Calculated properties

crystal & space group & system & observed & method & remark & theoretical minimum direct energy gap [eV] \\
\hline
SnI$_{4}$ & P-43m & - & SnI4 (Pa-3): optical gap = 2.6 eV (film, UV-vis absorption) & DFT-LDA & - & 0.774 \\
Sc$_{2}$GeSiO$_{7}$ & Cm & - & - & HSE06 hybrid DFT & - & 6.629 \\
LaYAl$_{2}$O$_{6}$ & R32 & -1.2% isotropic strain within the (0001) plane & - & LAK & - & 5.398 \\
ordered AlP$_{0.5}$Sb$_{0.5}$ & P-4m2 & uniaxial strain ε = -2.4% along [100] & - & rev-vdW-DF2 & - & 0.488 \\
CaSrNF & R3m & +1% isotropic strain within the (0001) plane & - & GW (G0W0@PBE) & - & 2.933 \\
MoSSe & - & 2D sheet & - & DFT (PBEsol) & - & 1.754 \\
wurtzite MgTe & P6$_{3}$mc & uniaxial strain ε = +2.4% along [0001] & unstrained MgTe (β, wurtzite, P63mc): band gap = 3.49 eV (direct) & GW (G0W0@PBEsol) & - & 3.381 \\
Hf3SnO8 & P2/m & - & - & HSE06@PBE & - & 4.986 \\
Y$_{2}$Sc$_{2}$InN$_{5}$ & C2/m & - & - & DFT (PBEsol) & - & 1.215 \\
GeSi$_{2}$N$_{4}$ & Imma & +1.6% isotropic strain within the (001) plane & - & HSE06@PBE & - & 2.970 \\
zinc-blende CdS & - & - & band gap = 2.4 eV (zincblende, 300 K, direct) & GLLB-SC & - & 2.359 \\
BaPbTi$_{2}$O$_{6}$ & I4mm & - & - & HSE06 hybrid DFT & - & 3.563 \\
Ge2Sc2Te5 & P-3m1 & +1.5% uniaxial strain along [0001] & - & DFT-LDA & - & 0.711 \\
TiSi$_{5}$C$_{6}$ & P3m1 & - & - & HSE06 hybrid DFT & - & 1.996 \\
SrHfO$_{3}$ & P4mm & - & SrHfO3 (Pnma): band gap = 6.1 eV (film, spectroscopic ellipsometry) & HSE06 hybrid DFT & - & 5.835 \\
W$_{2}$MoS$_{6}$ & - & 2D sheet, uniaxial strain of +1.2% parallel to the shortest primitive vector & - & HSE03 & - & 2.213 \\
ordered Ge$_{1.5}$Si$_{1.5}$N$_{4}$ & R-3m & +0.5% isotropic strain within the (0001) plane & - & GLLB-SC & - & 3.291 \\
wurtzite GaP & P63mc & - & GaP (P63mc): band gap = 2.19 eV (nanostructure, film, 10 K, photoluminescence excitation) & DFT (PBE) & - & 1.389 \\
cubic BP & - & - & BP (F-43m): smallest direct gap = 4.25 eV (film, photo- and electroreflectance) & HSE06@PBE & - & 4.356 \\
LiCaP & P-62m & - & - & GW (G0W0@PBE) & - & 2.520 \\
AlGaO$_{3}$ & R3c & uniaxial strain ε = +1% along [0001] & AlGaO3 (alloy, R-3c): band gap = 6.45 eV (film, XPS energy-loss onset) & GLLB-SC & - & 6.432 \\
Ca$_{2}$ZrSnO$_{6}$ & P4/mmm & - & - & HSE06@PBE & - & 4.594 \\
Li$_{2}$MgSi$_{2}$O$_{6}$ & R-3 & - & - & HSE06@PBE & - & 5.575 \\
Ba$_{2}$SbI & P3m1 & - & - & B3PW91 & - & 2.623 \\
Na3InF6 & Fm-3m & - & - & DFT-LDA & - & 4.671 \\
Sc$_{2}$GaAlO$_{6}$ & Cm & - & - & r2SCAN+rVV10 & - & 4.265 \\
ordered Hf$_{0.25}$Ti$_{0.75}$O$_{2}$ & Cm & - & - & LAK & - & 3.447 \\
ordered Sc$_{0.75}$In$_{0.25}$N & Pm-3m & pressure: 15 GPa & - & DFT-LDA & doubtful: the gap is so narrow that the bands may be crossed or inverted & 0.507 \\
rock-salt KBr & Fm-3m & - & band gap = 7.6 eV & WC & - & 4.328 \\
paraelectric LiNbO3 & R-3c & - & LiNbO3 (R3c): smallest direct gap = 4.12 eV (optical absorption) & HSE06@PBE & - & 4.527 \\
NaMgAlO$_{3}$ & C2/c & - & - & HSE06+D3(BJ)-ATM & - & 4.290 \\
In2GaAl5N8 & P3m1 & +1.6% biaxial strain in the (0001) plane, other dimensions held & - & HSE06@PBE & - & 2.017 \\